Calculated properties

At the AM05 level, YNiGe (No. 62) shows a density of states within about 0.4 eV of the Fermi level of 0.585 states/eV per atom.
At the vdW-DF-cx level, a P$_\text{O}$ center (next to 2 Ti and 1 V) in WTi$_2$VO$_8$ (No. 65) (1 out of 16) (remark: not the ground state) shows a density of states within about 0.4 eV of the Fermi level of 0.428 states/eV per atom, a spin polarisation near the Fermi level of 45.41 %, a net spin moment of the cell of 4.962 μB and a largest spin moment on one atom of 2.217 μB.
According to DFT (PBEsol), In substituting for Ga in Heusler MnRu2Ga (Fm-3m) (1 in 8) (remark: not the ground state) has a density of states within about 0.4 eV of the Fermi level of 0.479 states/eV per atom, a spin polarisation near the Fermi level of 55.52 %, a net spin moment of the cell of 17.25 μB and a largest spin moment on one atom of 2.559 μB.
At the hybrid DFT (HSE06) level, Ti substituting for Zr in Hf2ZrIrAu2Al3 (Amm2) (1 in 4) shows a density of states within about 0.4 eV of the Fermi level of 0.401 states/eV per atom.
According to OFR2, A15 V$_3$Sn (No. 223) has a density of states within about 0.4 eV of the Fermi level of 1.325 states/eV per atom.
According to DFT (r2SCAN), a V$_\text{Zn}^{0}$ center in Ca$_2$Cu$_3$Zn (No. 69) (36-atom host supercell) has a density of states within about 0.4 eV of the Fermi level of 0.438 states/eV per atom.
According to DFT (PBEsol), RhPt$_2$CuAl$_8$ (No. 89) has a density of states within about 0.4 eV of the Fermi level of 0.410 states/eV per atom.
According to DFT (PBEsol), Ti$_2$AgAl$_3$ (No. 12) has a density of states within about 0.4 eV of the Fermi level of 0.524 states/eV per atom.
At the AM05 level, Te substituting for P in Y6SbP2S3 (C2/m) (25% Te) shows a density of states within about 0.4 eV of the Fermi level of 0.351 states/eV per atom.
At the MS-PBEl level, a Ba$_\text{La}$ center in LaPtAs (No. 187) (1 out of 12) shows a density of states within about 0.4 eV of the Fermi level of 0.371 states/eV per atom.
According to MN12-SX, a neutral Pt vacancy (site 2 of 3) in Yb3Pt4 (R-3) (28-atom cell) has a density of states within about 0.4 eV of the Fermi level of 0.323 states/eV per atom.
According to DFT (PBEsol), a V$_\text{S}^{0}$ center (next to 2 La and 4 Y) in La$_3$Y$_5$S$_8$ (No. 166) (32-atom host supercell) has a density of states within about 0.4 eV of the Fermi level of 0.476 states/eV per atom.
At the r2SCAN+SOC level, La$_3$YIn$_4$ (No. 123) shows a density of states within about 0.4 eV of the Fermi level of 0.616 states/eV per atom.
According to hybrid DFT (HSE06), a C$_\text{i}^{0}$ center in ordered Si$_{1.5}$Ge$_{0.5}$C (No. 115) (48-atom host supercell) has a density of states within about 0.4 eV of the Fermi level of 0.133 states/eV per atom.
According to r2SCAN+SOC, a H$_\text{i}^{0}$ center in Zr$_2$Ta$_2$WC$_5$ (No. 12) (30-atom host supercell) has a density of states within about 0.4 eV of the Fermi level of 0.281 states/eV per atom.
According to v2-sregTM, a Ti$_\text{Hf}$ center (next to 9 Hf, 1 Pd and 4 Pt) in Hf$_4$PtPd (No. 123) (12.5% Ti-doped) has a density of states within about 0.4 eV of the Fermi level of 0.636 states/eV per atom.
At the r2SCAN+SOC level, an Au$_\text{Pd}$ center (next to 3 Ga, 4 Pd, 3 Sc and 1 Zr) in ScZrPd$_4$Ga$_2$ (No. 187) (1 out of 16) shows a density of states within about 0.4 eV of the Fermi level of 0.521 states/eV per atom.
According to DFT (r2SCAN), a Pt$_\text{Fe}$ center (site 1 of 3) in MnFe$_3$Co$_3$ (No. 42) (16.7% Pt-doped) has a density of states within about 0.4 eV of the Fermi level of 0.723 states/eV per atom, a spin polarisation near the Fermi level of -28.96 %, a net spin moment of the cell of 30.61 μB and a largest spin moment on one atom of 2.972 μB.
According to hybrid DFT (HSE06), Y$_4$SeS$_2$ (No. 166) has a density of states within about 0.4 eV of the Fermi level of 0.428 states/eV per atom.
According to hybrid DFT (HSE06), Sc2IrCo3 (R-3m) has a density of states within about 0.4 eV of the Fermi level of 0.740 states/eV per atom.
At the DFT (r2SCAN) level, a V$_\text{P}^{0}$ center (5-fold site) in Ca$_2$Ni$_4$ZnP$_3$ (No. 115) (30-atom host supercell) shows a density of states within about 0.4 eV of the Fermi level of 0.469 states/eV per atom.
According to DFT (r2SCAN), the (11-20) surface of Sc2AsTe (P63/mmc) (5.9 Å film) has a density of states within about 0.4 eV of the Fermi level of 0.567 states/eV per atom.
According to DFT (PBEsol), a neutral Cr vacancy (next to 2 Co, 4 Cr and 6 Hf) in HfCrCo (Amm2) (36-atom cell) has a density of states within about 0.4 eV of the Fermi level of 1.164 states/eV per atom.
At the rVV10+SOC level, Hf8FeCoZn2 (I4/mmm) shows a density of states within about 0.4 eV of the Fermi level of 0.767 states/eV per atom, a largest spin moment on one atom of 0.840 μB and a largest orbital moment on one atom, in size of 0.052 μB.
At the DFT (LDA) level, a neutral vanadium-on-Mo antisite in VMoMn$_4$ (No. 216) (24-atom host supercell) shows a density of states within about 0.4 eV of the Fermi level of 1.471 states/eV per atom.
According to WC, an Al$_\text{V}$ center in AlB2-type VB$_2$ (1 out of 8) has a density of states within about 0.4 eV of the Fermi level of 0.393 states/eV per atom.
At the DFT (PBEsol) level, a neutral Te vacancy (next to 6 Sb) in AgSbTe2 (P-3m1) (36-atom cell) shows a density of states within about 0.4 eV of the Fermi level of 0.444 states/eV per atom.
According to DFT (r2SCAN), MnGa$_4$ (No. 166) has a density of states within about 0.4 eV of the Fermi level of 0.246 states/eV per atom and a largest spin moment on one atom of 1.966 μB. When MnGa4 (Im-3m) is measured, the ordered moment is 0.8 μB (for Mn, at 1.5 K, by neutron powder diffraction, on a polycrystal).
At the optB86b-vdW level, a V$_\text{W}^{0}$ center (site 2 of 2) in NbW$_2$S$_3$Se$_3$ (No. 156) (36-atom host supercell) (remark: doubtful: the cells may differ in a second way, such as a distortion that only some of them made, so their differences needn't come from the stated change) shows a density of states within about 0.4 eV of the Fermi level of 0.470 states/eV per atom.
According to HSE06+D3(BJ), a Zr$_\text{Hf}^{0}$ center (site 1 of 2) in Hf$_2$ZrTaS$_8$ (No. 10) (24-atom host supercell) has a density of states within about 0.4 eV of the Fermi level of 0.216 states/eV per atom.
According to MS-B86bl, PoSe (No. 123) has a density of states within about 0.4 eV of the Fermi level of 0.603 states/eV per atom.
According to mBEEF, a La$_\text{Ti}$ center (6-fold site) in Ti$_3$C$_2$Si (No. 194) (16.7% La-doped) has a density of states within about 0.4 eV of the Fermi level of 0.260 states/eV per atom.